formula; space group; case; functional; remark; computed electronic band gap [eV]; measured
C₂₀H₁₆Br₂; P-1, #2; -; vdW-DF3-opt1; -; 3.21; -
C₆H₁₁NSe₅; P1, #1; -; HSE06+D3(BJ); -; 2.37; -
W₃MoNb₁₂; I4/mmm, #139; -1% biaxial strain in the (001) plane; GGA-PBEsol; -; 0.00; -
SnAu₂; Fm-3m, #225; -; r²SCAN; -; 0.00; -
RuNi3SiGe; P-6m2; -; GGA-PBEsol; -; 0.00; -
Cd₂PbRb₂Se₄; C2/m, #12; -; M05; -; 2.89; -
V₅Ba₅O₁₄; P-3m1, #164; at 4 GPa; r²SCAN; -; 0.00; -
SnZrHfSe₆; P312, #149; -; TM; doubtful: the gap is so narrow that the bands may be crossed or inverted; 0.04; -
Rh₂BaP₂; I4/mmm, #139; -; r²SCAN; -; 0.00; band gap = 0 eV (a metal, no gap)
CH4N2Se; Pmc21; at 2 GPa; TASK; -; 3.75; -
As2S2Se; R3m; -; HSE06+D3(BJ); -; 1.03; "As2S2Se (amorphous): optical gap = 1.79 eV (298 K, glass; edge at 15% transmission, 0.178 cm thick (absorption about 8 cm-1), optical transmission)"
Ca2MnBr6; R-3; -; HSE; -; 4.96; -